crystal & symmetry & system & experimental value & theory & remark & volume [A^3/atom] \\
\hline
GaAlN2 & P3m1 & P3m1 order with 38% unlike pairs & - & PBEsol & - & 11 \\
L1₁-ordered CuPt & - & biaxially strained by +1% in the (0001) plane & - & LDA & - & 13 \\
CaO (quicklime) & - & biaxially strained by +2% in the (001) plane & unstrained CaO (Fm-3m): volume = 13.92 Å³/atom (300 K, diffraction) & PET-MAD-S 1.6 (machine-learned potential) & - & 14 \\
delafossite RhCuO2 & #166 & biaxially strained by +3% in the (0001) plane & unstrained RhCuO2 (R-3m): volume = 11.71 Å³/atom (diffraction) & SevenNet-0 (machine-learned potential) & - & 13 \\
La2Au2GePb & #156 & - & - & PBE & - & 26 \\
Mn3O4 (trimanganese tetraoxide) & #43 & -2.4% [001] uniaxial strain & unstrained Mn3O4 (I41/amd): volume = 11.21 Å³/atom (diffraction) & PET-OMat-S (machine-learned potential) & doubtful & 12 \\
Si4GeSn3 & #3 & - & - & PET-OMat-S (machine-learned potential) & - & 26 \\
TaNbO4 & Cmmm & at 6 GPa & - & PBE & - & 12 \\
wurtzite aluminum arsenide & #186 & - & AlAs (F-43m): volume = 22.67 Å³/atom (diffraction) & LDA & - & 22 \\
V2TiRuO8 & #44 & - & - & LDA & - & 10 \\
In2PSb & #160 & - & - & SevenNet-l3i5 (machine-learned potential) & - & 32 \\
NiRu2 & #129 & - & - & MACE-MPA-0 (machine-learned potential) & - & 13 \\
SnSi2O6 & #5 & biaxially strained by -1.5% in the (001) plane & - & PET-OMAD-S (machine-learned potential) & - & 14 \\
AlInSc2N4 & #65 & - & - & r2SCAN+rVV10 & - & 11 \\
wurtzite cadmium selenide & - & biaxially strained by -1.6% in the (11-20) plane & unstrained CdSe (P63mc): volume = 28.05 Å³/atom (diffraction) & PBEsol & - & 28 \\
GeSiO4 & #65 & biaxially strained by +2% in the (001) plane & - & rigid-ion Morse (force field) & - & 9 \\